Simulation summary

When BAs (F-43m) is measured, the smallest direct gap is 4.12 eV (zinc blende, 300 K, spectroscopic ellipsometry). QSGW predicts that zinc-blende boron arsenide (single point on the r2SCAN geometry) has a theoretical minimum direct band gap of 4.52 eV. DD-r2SCANH with spin-orbit coupling gives K$_2$CuGa$_3$Se$_6$ (space group C2/c) (cell and ions relaxed in r2SCAN+rVV10) a theoretical minimum direct band gap of 2.80 eV. optB88-vdW predicts that La$_{10}$OSe$_{14}$ (space group I4$_1$/acd) has a theoretical minimum direct band gap of 1.59 eV. As measured, MnPSe3 (R-3) has a band gap of 2.29 eV (295 K, optical transmission). CAM-B3LYP gives MnPSe3 (space group R-3) (on the r2SCAN+rVV10 structure) a theoretical minimum direct band gap of 5.26 eV.